At the PBE+D3(BJ) level, an Ag atom occupying a Mg lattice site in MgGeN$_2$ [No. 166] (1 in 7) shows a M$_{tot}$ per cell of 1 μB and a highest spin moment of any atom of 0.215 μB. At the HSE06@PBE level, an isolated sheet of Sn$_2$SSe [No. 26] (1 layer) shows a theoretical min. direct gap of 1.763 eV. According to DFT-PBE, a neutral vacant Ni site in PtNiSi$_2$ [No. 31] (32-atom cell) has an average DOS within approximately ±0.4 eV of the Fermi level of 0.306 states/eV per atom. At the DFT-PBEsol level, HfSiGeN4 [Cm] shows an average bond length from Ge to its 3 closest atoms of 1.975 Å and an average bond length from Si to its 3 closest atoms of 1.807 Å. At the PBE+D3(BJ) level, a neutral W vacancy in MoWS2Te2 [P-6m2] (under -0.75% of biaxial strain in the (0001) plane (on the ordered crystal's own axes), 24-atom cell) shows a mean outward relaxation of the nearest neighbours around the defect of 0.041 Å and a maximum host-atom displacement Δr$_{max}$ of 0.096 Å. According to PBE+D3(BJ), an isolated sheet of h-GaTe (3 layers) has a theoretical min. direct gap of 1.081 eV. In the lab, GaTe (P63/mmc) shows a smallest direct gap of 1.45 eV (film, optical transmission). At the DFT-PBE level, In substituting for Cd in D019 MgCd3 [P63/mmc] (1 in 18) shows a lattice parameter along the a axis of 6.281 Å, a c lattice constant of 5.183 Å, an average nearest-neighbor distance at the 12-coordinate dopant site of 3.174 Å and a relative change in volume per atom of 1.069 %. At the PBE+D3(BJ) level, an isolated sheet of Ga$_4$TeSe$_2$S [No. 10] (1 layer) shows an avg. NN distance r$_{NN}$ of 2.462 Å, a thickness between the outermost atoms of 5.048 Å, a lattice parameter along the a axis of 3.819 Å and a cell parameter along the b axis of 6.582 Å.